First-principles data

Crystal & Symmetry & Case & experimental value & Method & Remark & Highest-frequency Γ mode without LO–TO splitting [cm-1] \\
\hline
S6 Sn2 Ti1 & No. 12 & fixed Sn2TiSe6 cell & - & rVV10 & without LO-TO splitting & 280 \\
ordered In0.375Ga0.625Se0.625S0.375 & No. 156 & - & - & r²SCAN+D3(BJ) & without LO-TO splitting & 321 \\
Hf1 Ir1 & No. 123 & fixed NbIr cell & - & DFT (PBEsol) & without LO-TO splitting & 167 \\
In4 P4 S1 Zn1 & No. 160 & - & - & DFT (PBEsol) & without LO-TO splitting & 354 \\
Si1 Zn3 & No. 194 & - & - & MACE-MPA-0 (machine-learned potential) & without LO-TO splitting & 223 \\
Mo1 Pt2 & No. 71 & under uniaxial strain of -1% in the [010] direction & - & PET-OMAD-S (machine-learned potential) & without LO-TO splitting & 190 \\
ordered Sr0.5Ca1.5Zn & No. 99 & - & - & PET-MAD-S 1.6 (machine-learned potential) & without LO-TO splitting & 167 \\
LaScNi2Al2 & P-3m1 & - & - & MACE-MPA-0 (machine-learned potential) & without LO-TO splitting & 292 \\
O2 Si1 & No. 141 & - & O2 Si1 (P42/mnm): highest zone-centre phonon 966.2 cm⁻¹ (Raman) & PET-OMAD-S (machine-learned potential) & without LO-TO splitting & 911 \\
ordered Sc0.25In0.25Ga0.5N & No. 82 & - & - & r2SCAN meta-GGA & without LO-TO splitting & 642 \\
ordered Cs0.5K0.5HBr2 & No. 97 & fixed CsKH2Cl4 cell & - & HSE06 hybrid DFT & doubtful: two programs disagree under PBEsol; without LO-TO splitting & 878 \\
MgAuCuGa & F-43m & - & - & SG4 & without LO-TO splitting & 269 \\